Sc2GeTe (R-3m) was studied in r2SCAN+rVV10, where its shear elastic modulus equals 47 GPa and its Young modulus equals 115 GPa.
Within DFT (r2SCAN), tetragonal Cu4MnSe4(103) (I-42m) is found to have a workfunction of 5.56 eV.
tetragonal CuIn3Sb2Te2 (P-4m2) was studied in hybrid DFT (HSE06), where its calculated band gap equals 0.56 eV.
Within hybrid DFT (HSE06), Dion–Jacobson perovskite RbSr2Nb3O10 is found to have a calculated band gap of 2.99 eV.
trigonal Pb3Zr2TiO9(10-10) (P3m1) was studied in DFT (r2SCAN), where its surface energy σ equals 0.91 J/m2.
wollastonite (CaSiO3) (P-1) was studied in G0W0 with the Bethe-Salpeter equation (from r2SCAN) (remark: estimated for the indirect exciton, with the direct one at 7.30 eV), where its calculated optical gap E_opt from G_0W_0 plus the Bethe-Salpeter equation equals 7.13 eV.
triclinic SbPO2F6 (P-1) was studied in r2SCAN+rVV10, where its net spin moment equals 0.00 μB per atom.
Within PBEsol+DMFT at 600 K, paramagnetic, orthorhombic NaV2O5 (Pmmn) is found to have a DMFT mass enhancement 1/Z of 1.86, a Sommerfeld parameter γ per f.u. in dynamical mean-field theory (DMFT) of 10.2 mJ/(mol K²), a largest instantaneous local magnetic moment along one axis from DMFT of 1.52 μ_B, a largest long-lived local moment along one axis in paramagnetic DMFT of 0.36 μ_B and a DMFT band gap in the paramagnetic phase of 0.0 eV. In experiments on it, the optical gap is 0.9 eV (single crystal, 300 K, ellipsometry).
CdI2-type zirconium diselenide was studied in hybrid DFT (HSE06), where its calculated smallest direct band-gap energy E_g,dir equals 1.88 eV and its calculated band gap in the presence of spin-orbit coupling equals 0.93 eV. In experiments on it, the smallest direct gap is 1.61 eV and the band gap is 1.1 eV (1T).
Within vdW-DF-cx, rhombohedral Bi2Ge3Se6 (R3m) is found to have a net spin moment of 0.00 μB per atom.
tetragonal GaAlSb2 (I-42d) was studied in r2SCAN+rVV10, where its formation enthalpy equals -0.22 eV/atom.
rhombohedral strontium hexafluorosilicate (R-3m) was studied in DFT (r2SCAN), where its K_0 equals 71 GPa.
Within DFT (r2SCAN), trigonal Fe9ZnGe2 (P-3m1) is found to have a formation enthalpy of 0.01 eV/atom.
Within rev-vdW-DF2, monoclinic Bi3InS6 (P2_1/m) is found to have a net spin moment of 0.00 μB per atom.
monoclinic Ru2O5(301) (C2/c) was studied in DFT (r2SCAN), where its surface energy σ equals 1.14 J/m2.
tetragonal MgHgPb2As4 (I-4) was studied in r2SCAN+rVV10, where its ρ equals 6.67 g/cm^3, its decomposition energy ΔE_d (compound minus competing phases) equals 162 meV/atom, its cohesive energy equals 2.69 eV/atom and its DOS at the Fermi level equals 0.01 per eV per atom.
Within DFT (r2SCAN), rhombohedral Fe6CoGe (R3m) is found to have a shear elastic modulus of 75 GPa and a Young modulus of 196 GPa.
Within diffusion Monte Carlo on cohesion (with LDA's fixed nodes), monoclinic BaSrAl4O8 (P2_1) is found to have a DMC cohesive energy of 6.22 eV/atom.
Within r2SCAN+rVV10, monoclinic Tl3BS3 (P2_1/m) is found to have a volume of 24.7 A^3/atom. In the lab, it shows a volume of 24.98 Å³/atom (diffraction).
monoclinic AgSbTe (C2/m) was studied in G0W0@HSE06 with spin-orbit coupling, where its signed inversion gap at the G0W0 level (negative when bands are inverted) equals 0.17 eV and its G0W0 class margin equals 0.17 eV.
Within DFT (r2SCAN), tetragonal NiPd2 (I4/mmm) is found to have a volume of 13.6 A^3/atom.
Within DFT (r2SCAN), monoclinic Cu2Au5(101) (C2/c) is found to have a surface energy σ of 1.04 J/m2.
orthorhombic Sc6Ni2Si (Immm) (species: H2, start: crystal) was studied in DFT-PBEsol (remark: the crystal is unstable), where its energy release (−ΔE) on reactive uptake of H2 equals 3.17 eV per molecule.
rhombohedral FeCrO3 (R-3) was studied in DFT (r2SCAN), where its calculated band gap equals 0.89 eV. As measured, FeCrO3 (alloy, R-3c) has a band gap of 1.67 eV (diffuse reflectance at room temperature).